Calculated properties

At the Stillinger-Weber (force field) level, ordered CdS0.2Se0.8 in R3m shows a mean atomic volume of 27.1 A^3/atom.

At the r2SCAN+D3(BJ) level, SnMoS3Se in P3m1 shows a mean atomic volume of 20.7 A^3/atom.

At the r2SCAN level, TaC (tantalum monocarbide) in P-6m2 (on the lattice of MoC) shows a lowest Γ-point phonon frequency excluding acoustic modes (imaginary reported as negative) of 586.7 cm⁻¹.

According to r2SCAN, VOF (vanadium(III) oxyfluoride) in R-3m has a largest atomic spin magnetic moment of 1.938 Bohr magnetons.

According to PBE, Ti3NbC4 in P-43m (+2% uniaxial strain along [110], other dimensions held) has a N(E) within ~0.2 eV of EF of 0.408 states/eV per atom.

Measurements on CoAl (Pm-3m) find a bulk modulus of 162 GPa. According to PBE, B2 cobalt aluminide in Pm-3m has a bulk modulus of 180 GPa.

According to r2SCAN, rock-salt LiCl in Fm-3m (-1% biaxial strain in the (001) plane) has an electron band mass of 0.47 m_0.

When Ti3Ag (P4/mmm) is measured, the volume is 17.31 Å³/atom (diffraction). At the PBEsol level, Ti3Ag in Pm-3n shows a mean atomic volume of 16.2 A^3/atom.

According to r2SCAN, Sc2AlN3 in I4/mmm (+2% uniaxial strain along [110]) (remark: without LO-TO splitting) has a highest Γ-point phonon frequency of 744 cm⁻¹.

According to r2SCAN, CdSnO2 in P4/nmm (remark: doubtful: it includes the strain energy of another functional's geometry) has a formation energy of -1.15 eV per atom.

At the WC level, CoPtB in Fmmm shows a N(E) within ~0.2 eV of EF of 0.975 states/eV per atom, a spin polarisation in the vicinity of the Fermi level of -52.05 % and a largest atomic spin magnetic moment of 1.071 Bohr magnetons.

According to PBEsol, MgCdZn2S4 in P3m1 (+0.75% biaxial strain in the (0001) plane) has an electron band mass of 0.17 m_0.

According to PBEsol, HfZr2Ti2N5 in Immm (-0.5% biaxial strain in the (001) plane) has a maximum first-shell bond length around hafnium of 2.202 Å and an out-of-plane strain normal to (001) of 0.336 %.

At the r2SCAN level, Nb2CAs MAX phase (-1.5% biaxial strain in the (0001) plane) shows a mean atomic volume of 14.1 A^3/atom.

According to r2SCAN, LiRu2Tl in I4/mmm (remark: doubtful: it includes the strain energy of another functional's geometry) has a formation energy of 0.34 eV per atom.

According to PET-OMat-S (machine-learned potential), MoMn2Si in Fm-3m has a speed of sound (longitudinal, polycrystalline) of 7.077 km/s, a vt (polycrystal) of 3.604 km/s and a Debye temperature from elastic constants of 524.1 K.

At the PBE+D3(BJ) level, SbNbAs2I2 in P-6m2 shows a mean atomic volume of 28.0 A^3/atom.

According to PBE, AlH3 in R-3c (+2% uniaxial strain along [0001]) (remark: without LO-TO splitting) has a highest Γ-point phonon frequency of 1963 cm⁻¹.

According to PBEsol, Zn3GaAlO6 in R3m (-1.5% uniaxial strain along [0001]) has a computed lowest direct bandgap of 1.351 eV.

According to r2SCAN, HfTiSe2Te2 in P2/m has a mean atomic volume of 27.7 A^3/atom.

When unstrained NaAgO (I-4m2) is measured, the volume is 17.37 Å³/atom (diffraction). According to PET-MAD-S 1.6 (machine-learned potential), NaAgO in F-43m (+2% biaxial strain in the (001) plane) has a mean atomic volume of 15.1 A^3/atom.

According to SCAN, ordered Hf0.5Ti0.5O2 in P-4m2 has a computed lowest direct bandgap of 2.837 eV.

At the rVV10 level, Y3In5N8 in Cmm2 (-2.4% biaxial strain in the (001) plane) (remark: doubtful) shows a harmonic mean of the directional hole effective masses of 0.629 m_0.

According to GW (G0W0@PBEsol), HfSnN2F2 in P-4m2 has a computed band gap of 2.72 eV.